{"formula": "Ta2O5", "sg": "Cmmm", "case": "-2% uniaxial strain along [010]", "xc": "DFT (LDA)", "remark": "without LO-TO splitting", "highest zone-center phonon frequency [cm⁻¹]": 935}
{"formula": "InGaAsBi", "sg": "Pmm2", "xc": "RPBE", "lowest optical phonon at the zone centre (negative if imaginary) [cm⁻¹]": 37.78}
{"formula": "In3Li5O4", "sg": "C2/m", "xc": "SevenNet-0 (machine-learned potential)", "lowest optical phonon at the zone centre (negative if imaginary) [cm⁻¹]": -175.2}
{"formula": "KGeAsCl2", "sg": "P-6m2", "case": "at 1.5 GPa", "xc": "LAK", "volume [Å³ per atom]": 28}
{"formula": "InAuAlAs3", "sg": "Cm", "case": "on the lattice of InGaAlAs3", "xc": "PBE+D3(BJ)", "density of states within about 0.2 eV of the Fermi level [states/eV per atom]": 0.523}
{"formula": "ordered Sr0.5Ca0.5CuO2", "sg": "I4/mmm", "case": "+1% biaxial strain in the (001) plane", "xc": "PW91", "volume [Å³ per atom]": 13}
{"formula": "Co2AgPd", "sg": "P-6m2", "case": "-1.6% uniaxial strain along [1-100]", "xc": "DFT-PBE", "density of states within about 0.4 eV of the Fermi level [states/eV per atom]": 1.112, "spin polarisation near the Fermi level [%]": -72.94, "largest spin moment on one atom [μB]": 1.930, "energy relative to the unstrained cell [meV/atom]": 2.123, "uniaxial stress, positive in tension [GPa]": -3.030}
{"formula": "LiSrGaP2", "sg": "I-4m2", "xc": "SevenNet-l3i5 (machine-learned potential)", "volume [Å³ per atom]": 20}
{"formula": "TaMnRuAl", "sg": "F-43m", "xc": "SevenNet-0 (machine-learned potential)", "remark": "without LO-TO splitting", "highest zone-center phonon frequency [cm⁻¹]": 305}
{"formula": "MnS (manganous sulfide)", "sg": "I-4m2", "case": "+2% biaxial strain in the (001) plane, other dimensions held", "xc": "DFT-HSE06", "largest spin moment on one atom [μB]": 4.408, "experimental value": "unstrained MnS (α, Fm-3m): ordered moment 5 μB (for Mn, 4.2 K)"}
{"formula": "CaGaGeH", "sg": "P3m1", "case": "+1% biaxial strain in the (0001) plane", "xc": "PET-OMAD-S (machine-learned potential)", "volume [Å³ per atom]": 17, "experimental value": "unstrained CaGaGeH (P3m1): volume 17.90 Å³/atom (diffraction)"}
{"formula": "IrPtNi6Si8", "sg": "Pm", "case": "-2.4% biaxial strain in the (001) plane", "xc": "DFT-PBEsol", "volume [Å³ per atom]": 12}
{"formula": "WSSe", "sg": "R3m", "xc": "LAK", "remark": "doubtful: it includes the strain energy of another functional's geometry", "formation energy [eV per atom]": -0.7}
{"formula": "CdVO2Se", "sg": "P4/mmm", "xc": "PET-OMat-S (machine-learned potential)", "shear modulus (Hill average) [GPa]": 48.30, "Young's modulus (Hill average) [GPa]": 124.7, "elastic constant C11 [GPa]": 291.5, "elastic constant C12 [GPa]": 131.9, "elastic constant C13 [GPa]": 20.88, "elastic constant C33 [GPa]": 111.6}
{"formula": "La2ScAlO6", "sg": "P4/mmm", "case": "at 4 GPa", "xc": "DFT-r2SCAN", "lattice constant a [Å]": 3.922, "lattice constant c [Å]": 7.711, "density [g/cm³]": 6.239, "mean distance to the nearest neighbour [Å]": 2.062, "shortest distance from Sc to its first shell of neighbours [Å]": 1.961, "longest distance from Sc to its first shell of neighbours [Å]": 2.053}
{"formula": "ordered Hf0.75Zr0.25O2", "sg": "P-4m2", "case": "on the lattice of Hf3TiO8", "xc": "DFT-r2SCAN", "mean distance to the nearest neighbour [Å]": 2.047, "mean distance from the Zr site to its 4 nearest neighbours [Å]": 2.057}
{"formula": "WReS2Te2", "sg": "P-6m2", "xc": "r2SCAN+D3(BJ)", "density [g/cm³]": 8.828, "mean distance to the nearest neighbour [Å]": 2.556, "lattice constant a [Å]": 3.396, "lattice constant c [Å]": 12.98, "mean distance from the W site to its 6 nearest neighbours [Å]": 2.700}
{"formula": "V2PAsS6", "sg": "Cm", "xc": "DFT (LDA)", "density of states within about 0.2 eV of the Fermi level [states/eV per atom]": 0.582, "spin polarisation near the Fermi level [%]": 89.40, "largest spin moment on one atom [μB]": 1.539}
{"formula": "grattarolaite (Fe3PO7)", "case": "-1.2% biaxial strain in the (0001) plane", "xc": "LDA+U", "remark": "not the ground state", "net magnetic moment [μB per atom]": 1.4}
{"formula": "Pb2CdSn3Te6", "sg": "P4/mmm", "xc": "MACE-MPA-0 (machine-learned potential)", "remark": "without LO-TO splitting", "highest zone-center phonon frequency [cm⁻¹]": 121}
{"formula": "Sr2ZrSnO6", "sg": "Amm2", "xc": "DFT-PBEsol", "volume [Å³ per atom]": 14}
{"formula": "La2NiZnSb4", "sg": "P-4m2", "case": "at 4 GPa", "xc": "DFT-PBEsol", "lattice constant a [Å]": 4.270, "lattice constant c [Å]": 10.06, "density [g/cm³]": 8.049, "mean distance to the nearest neighbour [Å]": 2.864}
{"formula": "Si3GeSn2", "sg": "Imm2", "xc": "RPBE", "computed band gap [eV]": 0.0}
{"formula": "PbO", "case": "sheet, +1% uniaxial strain along a shortest lattice vector", "xc": "PBE+D3(BJ)", "computed band gap [eV]": 2.7}
{"formula": "PdTeSe", "sg": "C2/m", "case": "+1.5% uniaxial strain along [010]", "xc": "PET-OMat-S (machine-learned potential)", "volume [Å³ per atom]": 23}
{"formula": "Ce4AuPdCu2", "sg": "Pmmm", "xc": "DFT-PBE", "lattice constant a [Å]": 4.124, "lattice constant b [Å]": 6.450, "lattice constant c [Å]": 6.485, "density [g/cm³]": 9.539, "mean distance to the nearest neighbour [Å]": 2.981, "shortest distance from Pd to its first shell of neighbours [Å]": 3.122}
{"formula": "Mn2Ta2O7", "sg": "Fd-3m", "case": "+0.8% biaxial strain in the (001) plane", "xc": "DFT-PBE", "remark": "not the ground state", "net magnetic moment [μB per atom]": 0.9}
{"formula": "Ga4P3Sb", "sg": "Cm", "xc": "PET-OMat-S (machine-learned potential)", "volume [Å³ per atom]": 23}
{"formula": "SbNbS4", "sg": "P-6m2", "case": "+2% biaxial strain in the (0001) plane", "xc": "DFT (LDA)", "density of states within about 0.2 eV of the Fermi level [states/eV per atom]": 0.676, "energy relative to the unstrained cell [meV/atom]": 8.186, "mean in-plane stress, positive in tension [GPa]": 3.323}
{"formula": "CoNi3Si2", "sg": "P-3m1", "xc": "DFT-PBE", "density of states within about 0.2 eV of the Fermi level [states/eV per atom]": 0.562}
{"formula": "Ag (metallic silver)", "sg": "Im-3m", "xc": "DFT-PBE", "remark": "doubtful", "mean distance to the nearest neighbour [Å]": 2.860, "mean distance from the Ag site to its 8 nearest neighbours [Å]": 2.860}
{"formula": "NbW3Mo2", "sg": "Amm2", "case": "+2.25% uniaxial strain along [010]", "xc": "DFT-r2SCAN", "computed band gap [eV]": 0.0}